Within DFT-PBEsol, Zn4SeS3 (P-43m, No. 215) is found to have a bulk modulus of 77 GPa.
Within DFT-PBE, GaSc2YN4 (R3m, No. 160) is found to have a bulk modulus of 184 GPa.
Within DFT-PBE, cubic perovskite ZrPbO3 is found to have a bulk modulus of 157 GPa. Measurements on ZrPbO3 (orthorhombic (I), Pbam) find a bulk modulus of 154 GPa (Birch-Murnaghan fit with K' fixed at 4, high-pressure X-ray diffraction).
Within DFT (LDA), Nb is found to have a bulk modulus of 191 GPa. When it is measured, the bulk modulus is 170.3 GPa (bcc).
Within PBE+D3, B1 LuS is found to have a bulk modulus of 109 GPa.
Within SevenNet-l3i5 (machine-learned potential), AuNi4Mn2Si (R-3m, No. 166) is found to have a bulk modulus of 149 GPa.
rock-salt CrN (Fm-3m, No. 225) was studied in CHGNet 0.3.0 (machine-learned potential) (remark: not the ground state), where its bulk modulus equals 163 GPa. Measurements on it find a bulk modulus of 257 GPa (powder, 300 K, synchrotron X-ray diffraction in a large-volume press).
GaInAs2 (P-4m2, No. 115) (using the InGaP2 cell parameters) was studied in DFT-PBE, where its bulk modulus equals 91 GPa.
Within PET-OMAD-S (machine-learned potential), InSc6YN8 (Cmmm, No. 65) is found to have a bulk modulus of 192 GPa.
CuScSTe (Pmm2, No. 25) was studied in DFT-PBEsol, where its bulk modulus equals 59 GPa.
AuLi2Ge (F-43m, No. 216) was studied in PET-MAD-S 1.6 (machine-learned potential), where its bulk modulus equals 69 GPa.
Within DFT-PBE, vacancy-ordered double perovskite HfCs2Cl6 is found to have a bulk modulus of 8 GPa.
Within MACE-MPA-0 (machine-learned potential), WAs (I4_1md, No. 109) is found to have a bulk modulus of 206 GPa.
Mn2Na2AsSb (P4mm, No. 99) was studied in PET-OMat-S (machine-learned potential) (remark: doubtful: it relaxed to a cell whose proportions differ from the given one's by over 8%), where its bulk modulus equals 39 GPa.
Within PET-OMat-S (machine-learned potential), Zn2Mg3S3Se2 (Cm, No. 8) is found to have a bulk modulus of 55 GPa.
Within DFT-PBE, Al2CoIr (Fm-3m, No. 225) is found to have a bulk modulus of 203 GPa.
Zr2Ta3 (R-3m) was studied in EAM (force field), where its bulk modulus equals 156 GPa.
Mg2Hg4S3Te3 (P3m1) was studied in PET-MAD-S 1.6 (machine-learned potential), where its bulk modulus equals 46 GPa.
Within DFT-PBE, LuTe (Fm-3m, No. 225) (using the LuSe cell parameters) is found to have a bulk modulus of 151 GPa.
V2TiLiO6 (Cm, No. 8) was studied in PET-OMat-S (machine-learned potential), where its bulk modulus equals 79 GPa.
Within DFT (LDA), InScN2 (P4/mmm, No. 123) is found to have a bulk modulus of 209 GPa.
Within PET-OMat-S (machine-learned potential), TiInAs2 (P3m1, No. 156) is found to have a bulk modulus of 53 GPa.
Within revPBE, Sn3SiO8 (Immm, No. 71) is found to have a bulk modulus of 163 GPa.
wurtzite InSb (Cmc21 symmetry before relaxation) was studied in PET-MAD-S 1.6 (machine-learned potential), where its bulk modulus equals 44 GPa. When InSb (F-43m) is measured, the bulk modulus is 46.7 GPa (298 K, from single-crystal elastic constants).